In the lab, unstrained SiS2 (bulk chain structure of edge-sharing tetrahedra, Ibam) shows a highest zone-centre phonon of 630 cm⁻¹ (Raman). PBEsol+D3(BJ) predicts that orthorhombic SiS2 (space group Ibam) (+1.5% uniaxial strain along [100]) (remark: doubtful: it relaxed to a cell whose proportions differ from the given one's by over 8%; without LO-TO splitting) has an ω_max(Γ) of 615 cm⁻¹.